Simulation summary

Calculations on C10H18Br2N4S2Sn [P-1, no. 2] with DFT-LDA yield a calculated min. direct gap of 3.421 eV.
With ωB97X, we obtain for α-quartz germanium oxide a calculated min. direct gap of 10.65 eV. In experiments on it, the band gap is 6.6 eV (hexagonal, quartz type).
Calculations on In5AlP5Sb [Pmm2] (+2% uniaxial strain along [100]) with HSE06 hybrid DFT yield a calculated min. direct gap of 0.871 eV.
With DFT (PBEsol), we obtain for Li2O6SeSi [R3, no. 146] (fixed Li2SiTeO6 cell) a calculated min. direct gap of 2.692 eV.
With HSE06+D3(BJ), we obtain for Pt2S2Se4Sn [P3m1, no. 156] (remark: doubtful) a calculated min. direct gap of 1.445 eV.
Calculations on naquite (iron monosilicide) (12 GPa) with GW (G₀W₀@PBE) (remark: doubtful) yield a calculated min. direct gap of 0.286 eV. Experimentally, FeSi (cubic FeSi (B20), P213) at ambient pressure has a smallest direct gap of 0.07 eV (single crystal, 7 K, spectroscopic ellipsometry).
Calculations on ilmenite-type magnesium metagermanate [R-3, no. 148] (ε_[1-100] = -1.5%, uniaxial) with DFT (PBEsol) yield a calculated min. direct gap of 4.109 eV. In the lab, unstrained MgGeO3 (Pbca) shows an optical gap of 5.68 eV (polycrystal, 295 K, diffuse reflectance).
Calculations on Al2As7Ga5InSb [Pm, no. 6] with HSEsol yield a calculated min. direct gap of 0.337 eV.